{"formula": "Hf2 S3 Te3", "case": "iodine dopant on a tellurium site (I(Te)) (site 3 of 3) in a sheet, +1% in-plane biaxial strain, 1 in 12 substituted", "xc": "DFT-PBEsol", "unit-cell edge length a [Å]": 3.713, "b [Å]": 5.962, "thickness between the outermost atoms [Å]": 6.506, "⟨d⟩ from the doped site to its 4 NNs [Å]": 3.040, "change in the in-plane area per atom [%]": 0.000}
{"formula": "BZO", "sg": "I4/mcm", "case": "nitrogen dopant on an oxygen site (N(O)) (6-fold site), with 16.7% nitrogen", "xc": "DFT (r2SCAN)", "unit-cell edge length a [Å]": 5.932, "lattice parameter c [Å]": 8.628, "⟨d⟩ from the doped site to its 2 NNs [Å]": 2.194, "atomic volume change ΔΩ/Ω0 [%]": 2.020}
{"formula": "HfZrSi2O8", "sg": "I-4", "xc": "DFT-PBE", "unit-cell edge length a [Å]": 4.763, "lattice parameter c [Å]": 10.60, "mass density [g/cm^3]": 6.271, "mean distance to the closest neighbouring atom [Å]": 1.746, "mean Hf–neighbor distance (8 nearest neighbors) [Å]": 2.214}
{"formula": "Ge1 Si3 W2", "sg": "P2/m", "case": "antimony dopant on a germanium site (Sb(Ge)), sublattice concentration 1/4", "xc": "DFT (r2SCAN)", "unit-cell edge length a [Å]": 4.597, "b [Å]": 4.616, "lattice parameter c [Å]": 8.007, "⟨d⟩ from the doped site to its 10 NNs [Å]": 2.734, "atomic volume change ΔΩ/Ω0 [%]": 2.323}
{"formula": "Ir1 Mn3 N1", "sg": "Pm-3m", "xc": "DFT-PBEsol", "remark": "doubtful", "unit-cell edge length a [Å]": 3.713, "experimental value": "a = 3.913 Å (cubic antiperovskite)"}
{"formula": "Ag1 Bi1 P2 Se6", "sg": "R-3", "case": "tellurium dopant on a selenium site (Te(Se)) (1-fold site), sublattice concentration 1/24", "xc": "r2SCAN+D3(BJ)", "unit-cell edge length a [Å]": 6.687, "lattice parameter c [Å]": 40.06, "avg. dopant–NN distance [Å]": 2.440, "atomic volume change ΔΩ/Ω0 [%]": 0.963}
{"formula": "La3 Nb1 O7", "sg": "Cmcm", "xc": "DFT-PBE", "unit-cell edge length a [Å]": 11.19, "b [Å]": 7.626, "lattice parameter c [Å]": 7.824, "experimental value": "a = 11.167, b = 7.629, c = 7.753 Å (diffraction, on the paper's own axes)"}
{"formula": "C2 Ge1 Ti1", "sg": "P63mc", "xc": "DFT (LDA)", "unit-cell edge length a [Å]": 3.238, "lattice parameter c [Å]": 10.78}
{"formula": "Cd2 Mg1 Te5 Zn2", "sg": "Imm2", "xc": "DFT-PBEsol", "unit-cell edge length a [Å]": 4.448, "b [Å]": 4.454, "lattice parameter c [Å]": 31.76, "mass density [g/cm^3]": 5.373, "mean distance to the closest neighbouring atom [Å]": 2.705, "minimum distance between any two atoms [Å]": 2.653}
{"formula": "GaAlB2N4", "sg": "P3m1", "case": "C substituting for N (next to 1 B), 1 in 16", "xc": "DFT (LDA)", "unit-cell edge length a [Å]": 2.834, "lattice parameter c [Å]": 9.477, "avg. dopant–NN distance [Å]": 1.537, "atomic volume change ΔΩ/Ω0 [%]": 0.421}
{"formula": "Ir1 Pd1 Pt2 Si4", "sg": "Pm", "case": "aluminum dopant on a silicon site (Al(Si)) (site 4 of 4), with 12.5% aluminum", "xc": "DFT-PBE", "unit-cell edge length a [Å]": 5.592, "b [Å]": 3.528, "lattice parameter c [Å]": 6.131, "⟨d⟩ from the doped site to its 8 NNs [Å]": 2.648, "atomic volume change ΔΩ/Ω0 [%]": 0.553}
{"formula": "Pb3 Se1 Te2", "sg": "P-3m1", "xc": "DFT-PBE", "unit-cell edge length a [Å]": 4.551, "lattice parameter c [Å]": 11.16}
{"formula": "Mg2AuCd", "sg": "Fm-3m", "xc": "DFT-PBEsol", "unit-cell edge length a [Å]": 6.664, "mass density [g/cm^3]": 8.034, "mean distance to the closest neighbouring atom [Å]": 2.886, "minimum distance between any two atoms [Å]": 2.886}
{"formula": "Au1 La2 Pt3 Si4", "sg": "C2", "case": "aluminum dopant on a silicon site (Al(Si)) (site 1 of 2), sublattice concentration 1/12", "xc": "DFT-PBEsol", "unit-cell edge length a [Å]": 6.100, "b [Å]": 10.02, "lattice parameter c [Å]": 6.109, "⟨d⟩ from the doped site to its 4 NNs [Å]": 2.498, "atomic volume change ΔΩ/Ω0 [%]": 0.513}
{"formula": "MgSn2Br6", "sg": "P-31m", "xc": "DFT-PBEsol", "unit-cell edge length a [Å]": 7.112, "lattice parameter c [Å]": 6.294}
{"formula": "chalcopyrite zinc germanium arsenide", "case": "cadmium dopant on a zinc site (Cd(Zn)), sublattice concentration 1/8", "xc": "DFT (r2SCAN)", "unit-cell edge length a [Å]": 5.717, "lattice parameter c [Å]": 11.21, "⟨d⟩ from the doped site to its 4 NNs [Å]": 2.589, "atomic volume change ΔΩ/Ω0 [%]": 1.560}